Computed values

DFT-LDA run on InGaZnO4 (R3m) finished: theoretical min. direct gap = 1.211 eV [measured: InGaZnO4 (R-3m): band gap = 3.27 eV (powder, optical gap)]
PBE+U run on rhombohedral Eu₃Pd₇C₂ (R-3m) finished: unit-cell parameter a = 5.666 angstrom, c-axis lattice parameter = 22.85 angstrom
DFT (PBEsol) run on monoclinic Ga₄P₂AsSb (Cm) (remark: doubtful: the gap is so narrow that the bands may be inverted) finished: directionally averaged hole effective mass (harmonic mean) = 0.097 mₑ
DFT (PBE) run on trigonal Ga₂Al₄NSb₅ (P3m1) (remark: doubtful: it includes the strain energy of another functional's geometry) finished: ΔHf = 0.01 eV per atom
r2SCAN meta-GGA run on cubic ReO3 (Pm-3m) finished: N(E) within ~0.2 eV of EF = 0.218 states/eV per atom, mean Fermi velocity ⟨vF⟩ = 8.779 10⁵ m/s, VRH shear modulus G = 131.8 GPa, VRH-averaged elastic modulus E = 338.1 GPa, elastic constant C11 = 650.5 GPa, elastic constant C12 = 63.55 GPa [measured: shear modulus = 110.4 GPa (cubic, 300 K, Hill average from single-crystal elastic constants, ultrasonic pulse), C11 = 570 GPa (ReO3 type, single crystal, 303 K, free vibration resonance), C12 = 7 GPa (ReO3 type, single crystal, 303 K, free vibration resonance)]
DFT (PBEsol) run on tetragonal HfZr₃S₈ (I-42m) finished: theoretical VBM–CBM gap = 0.82 eV
PET-MAD-S 1.6 (machine-learned potential) run on CuSn4 (Ccce) (remark: doubtful) finished: volume = 24.9 Å3/atom
DFT (PBE) run on CsRbCd2F6 (Fm-3m) finished: volume = 18.6 Å3/atom
PET-OMAD-S (machine-learned potential) run on rhombohedral antimony (R-3m), ε_biax = -0.5% in the (0001) plane finished: lowest zone-center optical phonon frequency (negative if imaginary) = 94.91 cm^-1
SCAN run on tetragonal Sn₂Si₃Ge₅ (I-4m2) (remark: doubtful: it includes the strain energy of another functional's geometry) finished: ΔHf = 0.08 eV per atom
DFT (PBEsol) run on hexagonal BaFe₂S₄ (P6₃22), +1% strain applied along the [11-20] axis finished: volume = 24.7 Å3/atom
DFT-LDA run on tetragonal GeSb₂Se₄ (I-4m2) finished: lowest zone-center optical phonon frequency (negative if imaginary) = -117.2 cm^-1